| crystal | space group | functional | magnetic moment per atom [μB per atom] | observed |
|---|---|---|---|---|
| Cs4Np3Si4O17 | C2/m | r2SCAN | 0.00 | - |
| cubic RuCoFeGe | F-43m, no. 216 | r2SCAN | 1.25 | saturation moment per atom = 1.25 μB (5 K, isothermal magnetisation) |
| monoclinic UAu2CsI8 | C2/m, no. 12 | r2SCAN+rVV10 | 0.00 | - |
| tetragonal UPdNiO6 | P4_2nm, no. 102 | r2SCAN+U | 0.00 | - |
| ScMn2 | Cmcm | r2SCAN | 0.02 | - |
| monoclinic Ru2Gd5O12 | C2/m, no. 12 | r2SCAN | 0.00 | - |
| cubic SnGaHf6 | Pm-3, no. 200 | r2SCAN | 0.09 | - |
| Mn6Rh5Pt | Immm | r2SCAN | 0.00 | - |
| monoclinic Pt5Fe2 | C2/c, no. 15 | r2SCAN | 1.21 | - |
| MnNpO4(OH)2 | P-1 | r2SCAN | 0.40 | - |
| tetragonal Pt9RhNi2 | P4/mmm, no. 123 | r2SCAN | 0.49 | - |
| orthorhombic WNpRbO6 | Imma, no. 74 | r2SCAN+U | 0.00 | - |